{"compound": "clean TiN(100)", "system": "reaction Mo(PhEt)2 → C16H19Mo* + H* (by C-H scission, on the surface's metal atoms; Mo(PhEt)2 = bis(ethylbenzene)molybdenum) at a full inhibitor layer of 3-hexyne (bound by hexyne → C6H9* + ½ H2; 2.8 per nm²), less one molecule per cell,, supercell area 1.78 nm², p_gas = 10 Pa", "method": "transition-state theory on rev-vdW-DF2//r2SCAN+rVV10", "remark": "not checked against measurements; a spectator ligand has slipped on or left its metal; an unconfirmed saddle; with estimated vibrations", "log10(k_rev/s⁻¹) at 250 °C": 11.7}
{"compound": "iridium monosilicide (IrSi)", "space_group": "Pnma, #62", "system": "(102) surface, outer planes as cut: Si/Ir/Si/Ir at depths of 0.0/0.1/0.4/1.0 Å, axes: 5.6 × 3.3 × 6.3 Å", "method": "RPBE//rev-vdW-DF2", "remark": "not checked against measurements", "work function φ [eV]": 4.9, "expt.": "IrSi (Pnma): work function 5.08 eV (photoemission in UHV)"}
{"compound": "H loss from Mo(N(CH₃)₂)4* to give Mo(CH₃NCH₂)(N(CH₃)₂)3* and H* on Mo(110) in the presence of 11.4 O adatoms per nm²", "system": "in-plane cell area 1.75 nm²", "method": "rev-vdW-DF2", "remark": "this method missed its lab check on clean surfaces' barriers; the layer has a lower arrangement that the search missed; it binds differently on the clean surface", "ΔΔE_TS (covered − clean, each vs. gas phase) [eV]": 2.08}
{"compound": "S at the coherent Cu(111)–2 ML h-BN interface", "system": "area per solute 0.66 nm², supercell with 1:1 surface cells, rotation angle 0°, in-plane strains in BN of 0.7% and 0.7%", "method": "r2SCAN+rVV10", "remark": "not checked against measurements; an idealized interface, with no sites tried inside the BN; includes a transfer of charge that parted faces wouldn't have", "fracture-surface segregation energy of a solute from a substitutional site in bulk Cu to the BN fracture surface, negative if bound [eV]": 1.75}
{"compound": "initially clean Ru(0001) after adsorption of 5.3 O atoms per nm²", "system": "reaction O(g) → O(surface), surface area of 0.76 nm² per cell", "method": "rev-vdW-DF2//r2SCAN+rVV10", "remark": "r2SCAN+rVV10 missed its lab check", "average reaction energy from zero to this coverage [eV]": -6.05}
{"compound": "gaseous WCl2", "system": "name: tungsten dichloride", "method": "PBE0-D3(BJ)//ωB97X-D3(BJ)", "remark": "not checked against measurements; a ground state's spin is unsure", "vertical ionization energy [eV]": 8.29, "ionization energy (adiabatic) [eV]": 8.02, "electron affinity (vertical) [eV]": 1.59, "adiabatic electron affinity [eV]": 1.78, "vertical detachment energy of the anion [eV]": 1.83}
{"compound": "AlCl3I* ⟶ AlCl3* + I* at the Al-terminated (110) facet of γ-phase TiAl", "method": "harmonic transition-state theory on r2SCAN+rVV10//rev-vdW-DF2", "remark": "the same calculation in rev-vdW-DF2 missed its lab check on barriers; the slab's lower magnetic state isn't used", "200 °C forward rate constant, log10(k/s⁻¹)": 4.3, "300 °C forward rate constant, log10(k/s⁻¹)": 5.7, "400 °C forward rate constant, log10(k/s⁻¹)": 6.6, "log10 of the reverse rate constant in s⁻¹ at 300 °C, per site at unit coverages": -0.5}
{"compound": "Rh self-interstitial diffusion along a grain boundary in CsCl-type RhAl (Σ3 symmetric tilt, plane (111), axis [11̄0])", "method": "DFT (PBEsol)", "remark": "not checked against measurements; the defect's lowest form includes an antisite, and might come apart", "E_segr vs the same defect in bulk RhAl (<0 = bound) [eV]": -5.52}
{"compound": "bare (001) surface of C54-TiSi₂", "system": "surface Ti atom (bonded to 7 Si, and to N of the adsorbate; level with the adsorbate-free surface's top heavy atom) beside intact adsorbed NH2, adsorption density 0.64 nm⁻²", "method": "r2SCAN+rVV10", "remark": "the thin slab distorts; the surface is metastable, as it has a lower form", "smallest bonded Ti–Si distance [angstrom]": 2.57, "longest Ti-Si bond distance [angstrom]": 2.91, "titanium–nitrogen bond distance to the adsorbate [angstrom]": 2.25}
{"compound": "TaN", "space_group": "P-62m", "system": "Cl migration by the interstitial mechanism, at rest Cl takes a site of N and pushes that atom out", "method": "r2SCAN meta-GGA", "remark": "not checked against measurements; the small cell strains the interstitial, raising its energy; the small cell strains the saddle, raising its energy; a lower path may have been missed", "migration barrier for 3D diffusion without ZPE correction [eV]": 4.21, "zero-point-corrected energy barrier to three-dimensional migration [eV]": 4.21}
{"compound": "amorphous InGaZnO4 of low density (5.53 g/cm³)", "system": "O atom (bonded to 2 Ga and 1 Zn; 2.95 Å from the defect) at an O vacancy holding two H (charge 0; as two H on metals; the missing O was bonded to 1 Ga and 2 Zn; nearest metals Zn at 1.7 Å, Ga at 2.2 Å, Zn at 2.6 Å, Zn at 3.3 Å and Ga at 3.7 Å)", "method": "LAK on r2SCAN geometries", "remark": "such values missed their lab check; a learned potential made the glass; includes a lasting rearrangement of the glass", "C_Q(¹⁷O) [MHz]": 5.21}
{"compound": "the aqueous cleavage of the Si-O bond of Si(CH3)3-OSiH3 (a cluster model of a low-k organosilicate) by H2PO4⁻", "system": "3 further explicit waters, etchant at 1 mol/L, direct path with no adduct", "method": "ωB97M-V/SMD//B3LYP-D4", "remark": "this method missed its lab check", "ΔG(separated reactants → reactant complex) at 25 °C [kJ/mol]": 21.5, "Gibbs energy of the transition state relative to the separated reactants (Si-O forms and Si-O breaks, 25 °C) [kJ/mol]": 115.0, "relative free energy of the product complex (PC) at 25 °C, with the sum of the isolated reactants set to zero [kJ/mol]": 13.3}
{"compound": "gaseous SnH(CF3)", "system": "name: hydrido(trifluoromethyl)tin", "method": "ωB97M-V//ωB97X-D3(BJ)", "remark": "not checked against measurements", "vertical ionization energy [eV]": 9.47, "ionization energy (adiabatic) [eV]": 8.98, "electron affinity (vertical) [eV]": 1.61, "adiabatic electron affinity [eV]": 1.72, "vertical detachment energy of the anion [eV]": 1.77}
{"compound": "α-cristobalite SiO2(101) with 4.9 single silanols per nm²", "system": "reaction O-Hf(NEtMe)3* + H2Se → O-Hf(NEtMe)2(SeH)* + HNEtMe (co-reactant's ligand exchange; following O-H* + Hf(NEtMe)4 → O-Hf(NEtMe)3* + HNEtMe; the grafted Hf is bonded to one O and one OH of the surface), 1.63 nm² cell", "method": "ωB97M-V//r2SCAN+rVV10", "remark": "not checked against measurements; includes a rearrangement after desorption; other bonds change too", "product desorption energy [eV]": -0.51}
{"compound": "gas-phase reaction Al(N(CH3)2)2(CH3) → Al(N(CH3)2)(CH3N)(CH3) + CH3", "method": "RPBE//PBE0-D3(BJ)", "remark": "not checked against measurements", "reaction enthalpy at 298 K [kJ/mol]": 308.6}
{"compound": "gaseous SbH2(NEtMe)", "system": "name: (ethylmethylamido)dihydridoantimony", "method": "ωB97X-D3(BJ)", "Sb Hirshfeld charge [e]": 0.27, "lowest Hirshfeld charge on a terminal H atom bonded to the central Sb [e]": -0.08, "highest Hirshfeld charge on a terminal H atom bonded to the central Sb [e]": -0.06, "NMeEt ligand charge (Hirshfeld) [e]": -0.13}